Simulation summary

W3MoO12 (space group P4), -3% biaxial strain in the (001) plane by PET-OMAD-S (machine-learned potential) → volume per atom 13 Å^3/atom
Mo6S8Sn (space group R-3), +1.6% uniaxial strain along [0001] by DFT (PBEsol) → volume per atom 18 Å^3/atom; vs experiment: unstrained Mo6S8Sn (R-3): volume 18.54 Å³/atom (diffraction)
In2NSb (space group R3m), -0.75% uniaxial strain along [11-20] by PET-OMat-S (machine-learned potential) → volume per atom 25 Å^3/atom
ordered Sn0.5Ge0.5S2 (space group P-3m1) by rev-vdW-DF2 → volume per atom 21 Å^3/atom